Formula	Space group	Case	Functional	Remark	Result	experiment
β-Ga2O3	C2/m	(100) surface, 6.0 Å film	GGA-PBE	-	EA 4.76 eV	electron affinity 4 eV (single crystal, (100) face, photoemission spectroscopy)
Cu2AlSn	P-6m2	neutral Cu-on-Sn antisite, 32-atom cell, from the pure elements	DFT-LDA	doubtful: it includes the strain energy of another functional's geometry	formation energy 1.65 eV	-
Al2GaP3	P3m1, trigonal	Cd_Ga defect, 1 in 4	r²SCAN	-	substitutional energy 1.72 eV	-
WTe2	-	neutral W vacancy in a sheet, 36-atom cell, Te-rich	DFT-LDA	doubtful: it includes the strain energy of another functional's geometry	formation energy 3.43 eV	-
Ga3InS6	R3, rhombohedral	In_i^{0} defect, 30-atom cell, from the pure elements	PET-OMat-S (machine-learned potential)	-	formation energy 0.95 eV	-
Ge6S2Se4Sn3Te3	Cm, monoclinic	-	PET-OMAD-S (machine-learned potential)	-	bulk modulus B 40 GPa	-
2H-AlP	-	-	PBE0@PBE	-	calculated Eg (direct) 3.872 eV	AlP (F-43m): smallest direct gap 3.62 eV (experimental value from Madelung's handbook)
Si3GeCSn	P1	-	GGA-PBEsol	-	density 4.274 g cm⁻³; average distance from each atom to its closest neighbor 2.042 Å; unit cell dimension a 6.468 Å; lattice parameter b 6.492 Å; unit-cell edge length c 6.492 Å; average distance between Ge and its 4 nearest neighbours 2.368 Å	-
2-MnP4	P-1, triclinic	(010) surface, 10.8 Å film	GGA-PBE	doubtful	WF 5.21 eV	-
AlAs2Ga	Cm, monoclinic	-	GGA-PBEsol	-	enthalpy of formation -0.37 eV/atom	-
SeSn2Te	C2/m, monoclinic	two-dimensional (2D) nanosheet, 1 layer	r²SCAN+rVV10	-	EA 3.39 eV	-
LuTaO4	Pc	(010) surface, 10.1 Å film	r²SCAN	-	EA 3.46 eV	-
Ga2Ta3	-	film with its surfaces parallel to the (100) planes, about 10 Å thick	DFT-LDA	-	DOS within ~0.2 eV of EF 0.675 states/eV per atom	-
fcc Pt	-	O_i^{0} defect, 27-atom cell, from the pure elements	MACE-MPA-0 (machine-learned potential)	-	formation energy 1.66 eV	-
BiSbS3	Cm	-	HSE03	-	calculated largest gap near EF 1.116 eV; calculated HOMO-LUMO gap 1.116 eV	-
Ni3Sn	Pmmn, orthorhombic	(100) surface, 10.5 Å film	GGA-PBEsol	-	average distance from each atom to its closest neighbor 2.521 Å; height difference between the highest and lowest nuclei in the film 8.718 Å; shortest nearest-neighbor distance 2.483 Å	-
face-centered cubic Pd	-	Co_Pd defect, 1 in 27	GGA-PBEsol	-	unit cell dimension a 3.864 Å; mean dopant–neighbour distance over the 12 closest atoms 2.700 Å; change in average atomic volume -0.677 %	-
CdS3Zn2	I-4m2, tetragonal	V_S^{0} defect (next to 4 Zn), 30-atom cell	r²SCAN	-	average outward relaxation of the first-neighbor shell around the defect -0.220 Å; greatest distance moved by any host atom 0.553 Å	-
GaIn3Se4	I422, tetragonal	-	GGA-PBEsol	-	calculated bandgap 0.00 eV	-
NaAlSi	P4/nmm	Ga substituting for Al, under +0.75% of biaxial strain in the (001) plane, 1 in 8	GGA-PBEsol	-	DOS within ~0.4 eV of EF 0.165 states/eV per atom	-
Li2SeS	P63mc	-	r²SCAN+rVV10	-	V/N 17.6 Å^3/atom	-
rutile (O2Ti)	-	N_O defect, under -1.2% of biaxial strain in the (001) plane, 1 in 16	GGA-PBEsol	-	unit cell dimension a 4.539 Å; unit-cell edge length c 2.979 Å; mean dopant–neighbour distance over the 3 closest atoms 1.972 Å; change in average atomic volume 0.429 %	-
HfMg4O8Ti	C2/m, monoclinic	V_O^{0} defect (next to 1 Hf and 3 Mg), 28-atom cell	GGA-PBEsol	-	calculated largest gap near EF 2.135 eV; calculated HOMO-LUMO gap 0.180 eV	-
Cd2ZnSTe2	P3m1	(11-20) surface, 8.6 Å film	r²SCAN	-	E_vac − E_VBM 5.64 eV	-